DFT results

* Ge10LiMoSe4Te8 (No. 156): r2SCAN+rVV10 (remark: the magnetic order is undecided) magnetic moment 0.12 μB/atom
* F12GaLiMg4 (No. 109): r2SCAN mean atomic volume 10.7 Å3/atom
* tellurium trioxide (No. 204): HSE06 theoretical band gap 2.85 eV [lab value: TeO3 (R-3c): band gap 3.1 eV (reanalysis of a published diffuse reflectance spectrum)]
* magnesium gallium selenide (No. 12): r2SCAN+rVV10 magnetic moment 0.00 μB/atom
* zircon-type cerium(IV) silicate, (100) surface: r2SCAN surface energy 0.78 J m-2
* Ba2O8Ti3 (No. 12): HSE06 theoretical direct gap Eg^dir 4.37 eV
* PtSn (No. 221): r2SCAN+rVV10 mean atomic volume 18.4 Å3/atom [lab value: PtSn (P63/mmc): volume 19.81 Å³/atom (diffraction)]
* Rb5Ba3WSb3O16 (P1): r2SCAN elastic shear modulus 20 GPa, elastic modulus 50 GPa
* AgAsO3 (F-43m): r2SCAN heat of formation -0.92 eV per atom
* SSeTa (No. 62): r2SCAN+rVV10 density 7.66 g/cm^3, decomposition energy (negative if stable) 0 meV/atom
* KHf2TiN4 (Pm): r2SCAN theoretical band gap 0.00 eV
* MoSc2Si2 (No. 127): PBEsol magnetic moment 0.00 μB/atom
* Ga3O5Rb (No. 19), (100) surface: r2SCAN surface energy 0.96 J m-2
* Bi2NiY2 (No. 160), (01-18) surface: r2SCAN (remark: on the second side of (01−18), next to Ni) Ea(H2* dissociation, r2SCAN) 0.00 eV, r2SCAN transition-state energy for H2 dissociation -0.79 eV
* NaPd3Si2 (No. 44): r2SCAN heat of formation -0.64 eV per atom
* BeScAlO4 (Pnma): r2SCAN elastic shear modulus 116 GPa, elastic modulus 295 GPa